Calculated properties

Li4Mn5Ni3O16 [Cm] by PBE+U => atomic volume 9.8 Å³ per atom
TiBiSc2O6 [R32] by MACE-MPA-0 (machine-learned potential) => atomic volume 12.8 Å³ per atom
hexagonal WC by PBEsol => atomic volume 10.3 Å³ per atom [observed: volume = 10.38 Å³/atom (300 K, diffraction)]
SnSi7 [P-43m] by LDA => atomic volume 21.2 Å³ per atom
Sc2Ga2As3N [I4/mmm] by MACE-MPA-0 (machine-learned potential) => atomic volume 18.1 Å³ per atom
Na2SiO3 [Cmc21], ε_biax = +1.2% in the (010) plane by PET-MAD-S 1.6 (machine-learned potential) => atomic volume 12.9 Å³ per atom [observed: unstrained Na2SiO3 (Cmc21): volume = 12.58 Å³/atom (diffraction)]
Sr2RuNbO6 [P4/mmm] by MACE-MPA-0 (machine-learned potential) => atomic volume 13.3 Å³ per atom
Ni4AuCuSn2 [R-3m] by PET-OMat-S (machine-learned potential) => atomic volume 14.1 Å³ per atom
Mg7Gd13Co4 [R3m] by PBE+U => atomic volume 26.2 Å³ per atom
FeNi2O4 [Fd-3m] by PBEsol (remark: doubtful) => atomic volume 9.1 Å³ per atom
Ba3Ti2SnO9 [Pmm2] by SevenNet-0 (machine-learned potential) => atomic volume 13.9 Å³ per atom
Hg6S2Se3Te [P3m1], -2% biaxial strain in the (0001) plane by PET-OMAD-S+D3(BJ) (machine-learned potential) => atomic volume 27.0 Å³ per atom
Mg3PAs [Pmm2], +3% biaxial strain in the (010) plane by r²SCAN+D3(BJ) => atomic volume 23.3 Å³ per atom
MnTiO3-II, ε_biax = -2.25% in the (0001) plane by PBEsol => atomic volume 10.2 Å³ per atom [observed: unstrained MnTiO3 (R-3): volume = 10.89 Å³/atom (diffraction)]
SbFeO2F2 [C2/c], ε_biax = +1% in the (100) plane by PBEsol => atomic volume 13.4 Å³ per atom [observed: unstrained SbFeO2F2 (C2/c): volume = 13.15 Å³/atom (293 K, diffraction)]
δ-HfN by r2SCAN => atomic volume 11.5 Å³ per atom [observed: volume = 11.53 Å³/atom (diffraction)]
InAlN2 [P3m1], +1.5% uniaxial strain along [1-100] by PET-OMat-S (machine-learned potential) => atomic volume 13.4 Å³ per atom
LaMn2Co3 [P6/mmm] by PBEsol => atomic volume 14.1 Å³ per atom
Fe2PtNi [Pmm2], ε_biax = -1% in the (010) plane by PBEsol => atomic volume 12.0 Å³ per atom
BePbSSe [R3m] by PBE (remark: doubtful: it relaxed to a cell whose proportions differ from the given one's by over 8%) => atomic volume 28.6 Å³ per atom
BaTiS3 [P3m1] by PBEsol => atomic volume 22.9 Å³ per atom [observed: BaTiS3 (P63/mmc): volume = 22.92 Å³/atom (diffraction)]
Lu3NiGa5 [P-62m], +1% axial strain in the [0001] direction by PBE => atomic volume 18.6 Å³ per atom
SrNiSnH [P4/nmm], ε_biax = -2.4% in the (100) plane by LDA => atomic volume 17.5 Å³ per atom
chalcopyrite AgInSe2 [I-42d] by PET-MAD-S 1.6 (machine-learned potential) => atomic volume 28.0 Å³ per atom [observed: volume = 27.27 Å³/atom (diffraction)]
Ca2NBr [R-3m] by LDA => atomic volume 19.3 Å³ per atom
Li2Cu2WS4 [I-42m] by PBE => atomic volume 18.3 Å³ per atom
Ag6GaSb [Pmm2], -0.75% uniaxial strain along [100] by PBEsol => atomic volume 17.5 Å³ per atom
beta′-MoO3 [P21/c], ε_biax = -1% in the (001) plane by MACE-MPA-0 (machine-learned potential) (remark: doubtful) => atomic volume 14.5 Å³ per atom [observed: unstrained MoO3 (P21/c): volume = 13.34 Å³/atom (diffraction)]
cubic InAs [F-43m], -1% axial strain in the [001] direction by GFN1-xTB (tight binding) => atomic volume 28.1 Å³ per atom [observed: unstrained InAs (F-43m): volume = 27.79 Å³/atom (diffraction)]
Ga2SeS [P63mc] by PBE+D3(BJ) => atomic volume 23.2 Å³ per atom
Zr4CN3 [R-3m], ε_biax = +1.5% in the (10-10) plane by PET-OMAD-S (machine-learned potential) => atomic volume 12.3 Å³ per atom
Zn3SSeTe [P3m1] by PBE => atomic volume 24.3 Å³ per atom